| formula | symmetry | case | functional | remark | calculated minimum direct energy gap [eV] | lab value |
|---|---|---|---|---|---|---|
| trigonal calcium zinc oxide (CaZnO2) | P3m1 | +2% biaxial strain parallel to (0001) | PBE0@PBE | - | 4.599 | - |
| Sr3MgPtO6 | R-3c | +0.8% uniaxial strain along [1-100] | HSE06@PBE | - | 4.587 | - |
| trigonal TiSi3O8 | P3m1 | +4.5% biaxial strain parallel to (10-10) | r2SCAN meta-GGA | - | 4.221 | - |
| SnGeS4 | - | sheet, on the lattice of SnGeSe4 | HSE06 hybrid DFT | - | 1.994 | - |
| Ga2CS | R3m | -2% uniaxial strain along [0001] | HSE06@PBE | - | 2.109 | - |
| monoclinic PbGeO2 | Cm | under 2 GPa | rev-vdW-DF2 | - | 1.458 | - |
| m-zirconia | - | - | r2SCAN meta-GGA | - | 4.158 | smallest direct gap = 5.3 eV (monoclinic, electron energy loss spectroscopy) |
| monoclinic ZnSnO3 (zinc metastannate) | C2/m | - | HSE06@PBE | - | 3.478 | ZnSnO3 (R-3): optical gap = 3.7 eV (at an unstated temperature, by optical absorption) |
| orthorhombic CsGeI2Br | Pmmm | (001) in-plane biaxial strain of +1.6%, no out-of-plane cell relaxation | DFT (PBEsol) | - | 1.722 | - |
| Hf3ZrO8 | C2/m | -1% biaxial strain in the (001) plane | r2SCANh | - | 5.357 | - |
| monoclinic magnesium zinc oxide (MgZn3O4) | Pm | (010) in-plane biaxial strain of +1.5%, no out-of-plane cell relaxation | r2SCAN meta-GGA | - | 1.542 | MgZn3O4 (alloy, P63mc): band gap = 3.83 eV (film, optical absorption) |
| trigonal Sc2Ge2Te5 | P-3m1 | (0001) in-plane biaxial strain of -2.25%, no out-of-plane cell relaxation | rev-vdW-DF2 | - | 0.695 | - |
| rhombohedral HfZrO4 (HZO) | R-3m | - | SCAN | - | 4.116 | - |
| trigonal indium gallium telluride (InGa3Te4) | P3m1 | - | HSE06 hybrid DFT | - | 0.822 | - |
| tetragonal Pb2ZrTiO6 (PZT 50/50) | P4mm | [110] axis strained uniaxially by -3% | GW (G0W0 from PBE) | - | 3.809 | - |
| zinc-blende SiGe | F-43m | - | HSE06 hybrid DFT | - | 2.211 | - |
| SnSiC2 | P-4m2 | +1% biaxial strain in the (100) plane | DFT-LDA | - | 1.974 | - |
| tetragonal yttrium scandium indium nitride (Y2Sc2InN5) | I4mm | -1% biaxial strain parallel to (001) | DFT (PBE) | - | 0.343 | - |
| monoclinic Ge2STe | Pm | - | HSE06 hybrid DFT | doubtful: the step to a band edge, which was taken from another method's bands, may not hold here | 0.386 | - |
| α-quartz silica | - | (0001) in-plane biaxial strain of -3%, no out-of-plane cell relaxation | HSE06@PBE | - | 7.976 | unstrained SiO2 (P42/mnm): optical gap = 8.75 eV (single crystal, 290 K, optical absorption threshold) |
| zinc-blende boron phosphide | - | - | PBE0 | - | 5.029 | BP (F-43m): smallest direct gap = 4.25 eV (film, photo- and electroreflectance) |
| rhombohedral GeSi2N4 | R3m | under 16 GPa | TPSS | - | 2.979 | - |
| tetragonal barium strontium hafnium oxide (BaSrHf2O6) | P4/mmm | shear strain of +3.6% between the [110] and [001] directions | rev-vdW-DF2 | - | 3.818 | - |
| monoclinic Ge4Se3Te | Pm | -1.2% biaxial strain parallel to (001) | GW (G0W0 from PBE) | - | 1.043 | - |
| cubic BaTiO3 | Pm-3m | +2% biaxial strain in the (001) plane, other dimensions held | B3LYP | - | 3.333 | unstrained BaTiO3 (Pm-3m): band gap = 3.41 eV (thermal gap from high-temperature equilibrium conductivity (above 600 C), conductivity minimum vs PO2) |
| trigonal indium gallium phosphide (InGa7P8) | P3m1 | - | HSE06@PBE | - | 1.747 | - |
| Cu4OS | P-43m | -1% uniaxial strain along [111] | GW (G0W0 from LDA) | - | 1.734 | - |
| monoclinic AlCl3 (aluminum chloride) | C2/m | (001) in-plane biaxial strain of +1.5%, no out-of-plane cell relaxation | HSE06 hybrid DFT | - | 6.682 | - |
| tetragonal magnesium copper selenide (MgCu2Se2) | P-4m2 | [100] axis strained uniaxially by +0.5% | rSCAN | doubtful: the gap is so narrow that the bands may be crossed or inverted | 0.119 | - |
| orthorhombic potassium lead iodide (K4PbI6) | Pbam | - | HSE06@PBE | - | 3.878 | - |
| Zn3P2O8 | C2/c | +1.2% uniaxial strain along [001] | DFT (PBE) | - | 3.412 | - |
| tetragonal magnesium lead oxide (MgPbO2) | P4mm | keeping the MgSnO2 lattice | PBE+D3(BJ) | - | 2.449 | - |